DFT results

According to DD-PBE0, P substituting for N (next to 3 Al and 3 In) in Sc2InAlN4 in R3m (1 in 16) has a computed largest Eg near the Fermi energy of 1.498 eV and a computed E_LUMO − E_HOMO of 1.498 eV.
At the LC-ωPBE level, orthorhombic ZrCaO3 shows a computed largest Eg near the Fermi energy of 11.22 eV and a computed E_LUMO − E_HOMO of 11.22 eV.
According to DFT-HSE06, the point defect Cl(O) (6-fold site) in Ca4O3F2 in C2/m (1 of 9 replaced) (remark: doubtful: two programs disagree under PBEsol) has a computed largest Eg near the Fermi energy of 4.012 eV and a net magnetic moment of the simulation cell (spin only) of 1 Bohr magnetons.
According to DFT-PBEsol, the point defect Ge(W) (site 2 of 2) in gamma-WO3 (1 of 8 replaced) (remark: doubtful: the cell isn't fully relaxed) has a computed largest Eg near the Fermi energy of 1.157 eV and a computed E_LUMO − E_HOMO of 0.000 eV. In the lab, WO3 (P21/c) shows a band gap of 2.7 eV (n-type).
According to DFT-PBEsol, the point defect Br(O) in BiYO3 in R3c (x_Br = 8.33%) has a computed largest Eg near the Fermi energy of 1.780 eV and a computed E_LUMO − E_HOMO of 0.100 eV. When BiYO3 (defective fluorite-type cubic, Fm-3m) is measured, the smallest direct gap is 3.6 eV (film, spectroscopic ellipsometry and optical transmission).
At the DD-PBE0 level, a neutral S vacancy in Cs3RbS2 in P-4m2 (24-atom cell) shows a computed largest Eg near the Fermi energy of 2.245 eV and a computed E_LUMO − E_HOMO of 1.522 eV.
According to OFR2, the point defect Mg(Al) (q = 0) (site 3 of 6) in Al10MgO16 in R3m (periodic cell with 27 atoms) has a computed largest Eg near the Fermi energy of 5.268 eV and a computed E_LUMO − E_HOMO of 0.000 eV.
At the r2SCAN+rVV10 level, ZrTl4Te4 in C2/m shows a computed largest Eg near the Fermi energy of 0.580 eV and a computed E_LUMO − E_HOMO of 0.580 eV.
At the DFT-r2SCAN level, the point defect Ga(Al) (q = 0) (next to 1 P and 3 Sb) in Al4GaP2Sb3 in Imm2 (periodic cell with 30 atoms) shows a computed largest Eg near the Fermi energy of 1.068 eV and a computed E_LUMO − E_HOMO of 1.068 eV.
According to DFT-r2SCAN, HfAg3NaS4 in P-43m has a computed largest Eg near the Fermi energy of 1.732 eV and a computed E_LUMO − E_HOMO of 1.732 eV.
At the HSE06@PBE level, AlBN2 in C222 ((110) biaxial strain ε = +3% (a {100} plane of the underlying cubic structure)) shows a computed largest Eg near the Fermi energy of 3.663 eV and a computed E_LUMO − E_HOMO of 3.663 eV.
According to DD-r2SCANH, the point defect Vac(Ga) (q = 0) (site 2 of 2) in SnGa2Mg3O8 in Cm (periodic cell with 28 atoms) (remark: doubtful) has a computed largest Eg near the Fermi energy of 3.424 eV.